## SnSi5 (Pm)
PBE0@PBE results
computed band gap: 1.39 eV

## B3NP2(100) surface (Imm2), 7.5 Å thick
DFT-HSE06 results
computed band gap: 1.83 eV

## AuNa3O (Pm-3m)
DFT-r2SCAN results
computed band gap: 1.36 eV

## FeSi-type osmium monosilicide(001) surface (P213), 9.6 Å thick
DFT-PBE results
computed band gap: 0.00 eV
measured: bulk OsSi (cubic, P213): band gap 0.34 eV

## CrNaSe2(11-20) surface (R-3m), 7.6 Å thick
revPBE results
remark: doubtful: the gap is so narrow that the bands may be crossed or inverted
computed band gap: 0.08 eV

## TiZr(10-10) surface (P-3m1), 5.3 Å thick
optB86b-vdW results
computed band gap: 0.00 eV

## SnSi3 (C2/m)
HSE06@PBE results
computed band gap: 0.70 eV

## Ni3Pd2PtSi3(010) surface (Amm2), 10.5 Å thick
DFT-PBEsol results
computed band gap: 0.00 eV

## BNbO4 (I41/amd)
PBE0@PBE results
computed band gap: 5.56 eV

## Mn2NiAuSb2 (R3m), (11-20) surface, 8.6 Å film
DFT-PBE results
computed band gap: 0.00 eV

## CdPbCs2Cl6 (P4/mmm)
HSE06@PBE results
computed band gap: 2.88 eV

## rock salt barium monoselenide(110) surface, 4.7 Å thick
HSE06@PBE results
computed band gap: 3.24 eV
measured: bulk BaSe (NaCl type, Fm-3m): band gap 3.42 eV (single crystal, 2 K, indirect, X conduction band to Gamma valence band)

## SnRbCsF6 (P3m1)
DFT-HSE06 results
computed band gap: 7.82 eV

## hcp Co (P63/mmc), (0001) surface, 11.9 Å film
DFT-PBEsol results
computed band gap: 0.00 eV
measured: bulk Co (P63/mmc): band gap 0 eV (a metal, no gap)

## TiSiC2(11-20) surface (P63mc), 8.0 Å thick
DFT-HSE06 results
computed band gap: 1.64 eV

## BN (P-6m2), sheet, 1 layer
rev-vdW-DF2 results
computed band gap: 4.29 eV
measured: BN (P-6m2): optical gap 5.83 eV (film, 1 layer, UV-vis absorption)

## BiAgPI(11-20) surface (R3m), 4.1 Å thick
PBEsol+D3(BJ) results
computed band gap: 0.70 eV

## AlSb (F-43m)
PBE0 results
computed band gap: 2.59 eV
measured: band gap 1.68 eV (27 K)

## Pb3Se2Te (P21/m)
DFT-HSE06 results
computed band gap: 0.86 eV

## Sb3GaSe2S2Te2 (Cm)
DFT (LDA) results
computed band gap: 0.28 eV

## W2NbS4Se2 (Cm)
DFT (LDA) results
computed band gap: 0.00 eV

## MgSc2O4 (Fd-3m)
DFT-HSE06 results
computed band gap: 5.74 eV

## BaSrO2, (11-20) film, about 8 Å thick ({110} on the underlying cubic axes)
DFT-r2SCAN results
computed band gap: 2.16 eV

## rutile germanium(IV) oxide(001) surface (P42/mnm), 7.2 Å thick
HSE06@PBE results
computed band gap: 2.32 eV
measured: bulk GeO2 (rutile, P42/mnm): band gap 4.68 eV (10 K, optical absorption)